OFR2 run on TiPt2Al4 (R-3m, No. 166) finished: calculated band-gap energy = 0.00 eV
TASK run on LaClAt2 (R3m) finished: conduction-band effective mass = 9.18 m₀
GGA-PBEsol run on Ti7W5 (Cmmm, No. 65), +1.5% (001) biaxial strain finished: density of electronic states g(E) within roughly 0.4 eV on either side of the Fermi level = 1.399 states/eV per atom, strain energy E_s = 5.288 meV per atom, average in-plane normal stress (+ tensile, − compressive) = 3.666 GPa
r²SCAN run on Ca3LaS4 (Cmmm, No. 65) finished: enthalpy of formation = -2.41 eV per atom
HSE run on MgScNO (Pbcm, No. 57), at 3 GPa finished: unit-cell edge length a = 7.269 Å, b = 6.082 Å, cell parameter along the c axis = 4.368 Å, crystal density = 3.414 g/cm3, mean NN distance = 2.038 Å, d_min(N–first shell) = 2.074 Å
LDA run on cubic SrMn7O12 finished: magnetic moment = 1.33 μB/atom
MACE-MPA-0 (machine-learned potential) run on MoNi3 (R-3m, No. 166), constrained to the MoPd3 lattice finished: B_0 = 26 GPa
rSCAN run on UFe3B2 (P6/mmm, No. 191), +1.5% (0001) biaxial strain finished: V/N = 10.6 Å3/atom [experiment: unstrained UFe3B2 (P6/mmm): volume = 11.04 Å³/atom (diffraction)]
PET-MAD-S 1.6 (machine-learned potential) run on SnHg2ZnTe4 (R3m, No. 160) (remark: without LO-TO splitting) finished: highest phonon wavenumber at q = 0 (without LO–TO splitting) = 158 cm⁻¹
r²SCAN run on PdSn3 (Cmce, No. 64), (100) biaxial strain, ε_∥ = +3%, ε_⊥ = 0 finished: density of electronic states g(E) within roughly 0.4 eV on either side of the Fermi level = 0.371 states/eV per atom, average in-plane normal stress (+ tensile, − compressive) = 4.711 GPa
PBEsol+DMFT run on Sc2CoAl4Ge2 (I4/mmm, No. 139), -3.6% (100) biaxial strain finished: largest long-lived d-shell local moment in the paramagnetic state = 0.053 Bohr magnetons, highest instantaneous on-site magnetic moment of the d electrons = 1.266 Bohr magnetons, mass enhancement m*/m = 1.032
QSGW run on chalcopyrite magnesium silicon phosphide (I-42d, No. 122) finished: calculated E_g (direct) = 2.248 eV [experiment: band gap = 2.2 eV]
WC run on strontium orthosilicate (I4/mmm, No. 139) finished: B_0 = 139 GPa
PET-OMAD-S+D3(BJ) (machine-learned potential) run on AgH4WNSe4 (I-4, No. 82) finished: lowest ω_opt(Γ) (< 0 if imaginary) = -195.0 cm⁻¹
SevenNet-l3i5 (machine-learned potential) run on Ga5N3O3 (Pmm2, No. 25) finished: B_0 = 109 GPa
SevenNet-0 (machine-learned potential) run on CuCNSe (P63mc) finished: c44 = 5.89 GPa, ν_H = 0.384, aggregate compressional wave velocity V_P = 3.499 km s⁻¹, shear sound speed (polycrystalline) = 1.519 km s⁻¹, θ_D^el = 188.7 K